## MgFe8Ga2TiO16 (I-42d)
r²SCAN+U results
net spin moment: 0.00 μ_B/atom

## tetradymite-type Bi<sub>2</sub>Te<sub>2</sub>Se (No. 166)
r²SCAN+rVV10 results
bulk modulus B<sub>0</sub>: 30 GPa
measured: Bi2Te2Se (alloy, R-3m): bulk modulus 38.3 GPa (synchrotron powder diffraction)

## Na<sub>2</sub>CdOF<sub>2</sub> (No. 139)
r²SCAN+rVV10 results
E<sub>form</sub>: -2.38 eV/atom

## SrAgAl (No. 12)
r2SCAN results
theoretical density: 4.87 g cm⁻³
decomposition energy ΔE<sub>d</sub> (compound minus competing phases): -2 meV per atom
cohesive energy: 3.05 eV/atom
DOS at the Fermi level: 0.43 per eV per atom